Simulation summary

Within SCAN, cubic PtZrGe in F-43m is found to have a lowest optical phonon at the zone centre (negative if imaginary) of 197.0 cm⁻¹. KCuO in P63/mmc was studied in DFT-LDA (remark: doubtful: it includes the strain energy of another functional's geometry), where its formation energy equals -0.85 eV/atom. trigonal Ga2TeSe in P3m1 (under an applied pressure of 4 GPa) was studied in GLLB-SC, where its calculated smallest direct gap equals 0.868 eV. Measurements on GaTe0.5Se0.5 (alloy, monoclinic, C2/m) find a band gap of 1.8 eV (nanostructure, photoluminescence). monoclinic Ti2Zr3HfN6 in Cm (+1% biaxial strain in (001), no Poisson relaxation) was studied in DFT (PBEsol), where its mean distance to the nearest neighbour equals 2.190 Å, its shortest distance from Ti to its first shell of neighbours equals 2.110 Å and its longest distance from Ti to its first shell of neighbours equals 2.257 Å. Within DFT (PBEsol), Cd3HgTe4 in Cm (+1% biaxial strain in the (100) plane) is found to have a volume of 34.7 Å³/atom. tetragonal Mn2Sr3O5Br2 in I4/mmm was studied in DFT (PBEsol) (remark: doubtful), where its spin polarisation near the Fermi level equals 56.06 %. Within DFT (PBE), wurtzite SiGe in P63mc (-1.2% uniaxial strain along [0001]) is found to have an energy relative to the unstrained cell of 1.732 meV/atom and a uniaxial stress, positive in tension of -2.118 GPa. Within PW91, tetragonal TlCu2Se2 in I4/mmm (-1.2% (100) biaxial strain) is found to have a density of states within about 0.2 eV of the Fermi level of 0.465 states/eV per atom. Within GFN1-xTB (tight binding), orthorhombic Mo3NbSe8 in Pmm2 (-1.5% (001) biaxial strain) (remark: doubtful: it relaxed to a cell whose proportions differ from the given one's by over 8%) is found to have a volume of 18.7 Å³/atom. Within DFT (PBEsol), cubic aluminum(III) oxide in Ia-3 (with the lattice vectors of Mn2O3) is found to have an electron effective mass of 0.32 m_e. Within DFT (PBE), TiS in P63/mmc (-1.5% uniaxial strain along [11-20]) is found to have a volume of 14.8 Å³/atom. In the lab, unstrained TiS (P63/mmc) shows a volume of 15.18 Å³/atom (diffraction). Within PET-OMAD-S (machine-learned potential), TiWN in Cm is found to have a bulk modulus of 258 GPa.